Computed values

According to AM05, Co2Cu2Ni3 [R3m, rhombohedral] (-3% (0001) biaxial strain, out-of-plane dimension fixed) has a total magnetic moment per atom of 0.68 μB per atom. At the GW (G₀W₀@LDA) level, hexagonal diamond Si [P63/mmc, hexagonal] (+2.4% isotropic strain within the (0001) plane) shows a calculated energy band gap of 0.95 eV. When unstrained Si (4-layer polytype, P63/mmc) is measured, the band gap is 1.2 eV (optical transmission). According to DFT (PBE), Al2C4Mo3Ti3 [P3m1, trigonal] (remark: doubtful: it includes the strain energy of another functional's geometry) has an E_f of -0.51 eV atom⁻¹. At the PW91 level, Cd3MgSn2O8 [Pm] shows an electron effective mass of 0.18 m_0. According to DFT-LDA, N2NbRu [P2/m, monoclinic] has a mass per unit volume of 9.409 g/cc, a mean NN distance of 2.098 angstrom, an a of 4.803 angstrom, a lattice parameter b of 3.159 angstrom, a c-axis lattice parameter of 7.777 angstrom and a conventional unit cell angle β of 95.11 degrees. At the r2SCAN meta-GGA level, PbS2 [I4/mcm, tetragonal] (-0.5% isotropic strain within the (100) plane) shows a ΔE vs. the undeformed cell of 0.269 meV/atom and a mean in-plane normal stress in the tension-positive convention of -0.333 GPa. At the r2SCAN meta-GGA level, SnSi5C4Ge2 [P3m1] (+0.5% biaxial strain in the (10-10) plane) shows an average volume per atom of 14.5 A^3/atom. According to MACE-MPA-0 (machine-learned potential), VAg3 [Pm-3m] (-1% uniaxial strain along [111]) has an average volume per atom of 17.6 A^3/atom. At the r2SCAN meta-GGA level, SbZn [P6/mmm, hexagonal] shows a mass per unit volume of 6.616 g/cc, a mean NN distance of 2.779 angstrom, an a of 3.124 angstrom, a c-axis lattice parameter of 5.559 angstrom and a ⟨d⟩ from the Zn site to its 8 NNs of 3.037 angstrom. When SbZn (Pbca) is measured, the density is 6.33 g/cm³ (300 K). According to r2SCAN meta-GGA, MoSi6W2 [C222, orthorhombic] (+1.2% isotropic strain within the (100) plane) has a ΔE vs. the undeformed cell of 6.281 meV/atom and a mean in-plane normal stress in the tension-positive convention of 6.145 GPa. According to DFT (PBE), NTa [P63/mmc, hexagonal] has a D(E) averaged from about 0.2 eV below to about 0.2 eV above E_F of 0.260 states/eV per atom and an average v_F of 4.780 10⁵ m/s. At the WC level, a sheet of W2Se3S (+3% uniaxial strain along a shortest lattice vector) shows a CBM depth below vacuum of 3.97 eV. At the r2SCAN meta-GGA level, Ru (-1.5% isotropic strain within the (10-10) plane) shows an average volume per atom of 13.3 A^3/atom. Experiment gives unstrained Ru (P63/mmc) a volume of 13.57 Å³/atom (diffraction). According to r2SCAN meta-GGA, AsCd4O4Y [P4/mmm, tetragonal] has a c33 of 142.1 GPa, a c44 of 33.45 GPa, a Voigt-Reuss-Hill Poisson ratio ν_VRH of 0.323, a longitudinal sound velocity v_l (polycrystalline) of 4.686 km/s, a polycrystalline transverse sound velocity of 2.395 km/s and a Debye temperature from elastic constants of 311.6 K. At the DFT-LDA level, AlB2In3N6 [Amm2, orthorhombic] (remark: doubtful: the gap is so narrow that the bands may be crossed or inverted) shows a calculated smallest direct gap of 0.055 eV. At the DFT (PBEsol) level, AlB2-type Ni2Th (lattice fixed to that of ThCu2) shows a D(E) averaged from about 0.2 eV below to about 0.2 eV above E_F of 1.179 states/eV per atom, an average v_F of 2.612 10⁵ m/s and a largest on-site spin moment of 0.000 μ_B. At the MACE-MPA-0 (machine-learned potential) level, O6Pb2ScTa [Pmm2, orthorhombic] (+1% isotropic strain within the (001) plane) shows an average volume per atom of 14.3 A^3/atom. At the DFT (PBEsol) level, F2IK [R-3m, rhombohedral] (remark: without LO-TO splitting) shows a highest optical phonon frequency at Γ of 453 cm^-1. At the DFT-LDA level, Al3BN4 [P-43m, cubic] shows an a of 4.170 angstrom, a mass per unit volume of 3.384 g/cc and a mean NN distance of 1.725 angstrom. At the PET-OMAD-S (machine-learned potential) level, 2H-Si0.5Ge0.5 shows a G_H of 47.14 GPa, an E_VRH of 117.4 GPa and a relative energy vs. the sphalerite-type polymorph of 3.91 meV/atom. At the RPBE level, CdF3Rb [Pm-3m, cubic] (-2.25% (110) biaxial strain, out-of-plane dimension fixed) (remark: doubtful) shows an orientationally averaged effective hole mass (harmonic average) of 1.018 m_0. At the vdW-DF-cx level, ZrMn4Al8 [I4/mmm] (at 4 GPa) shows a D(E) averaged from about 0.4 eV below to about 0.4 eV above E_F of 0.636 states/eV per atom. At the DFT (PBE) level, As2MgSn [R3m, rhombohedral] (-4.5% strain applied along the [0001] axis) (remark: doubtful) shows a D(E) averaged from about 0.2 eV below to about 0.2 eV above E_F of 0.056 states/eV per atom. According to rVV10, MoO3-II (+1.6% strain applied along the [010] axis) has an average volume per atom of 12.9 A^3/atom. Measurements on unstrained MoO3 (Pnma) find a volume of 12.68 Å³/atom (293 K, diffraction).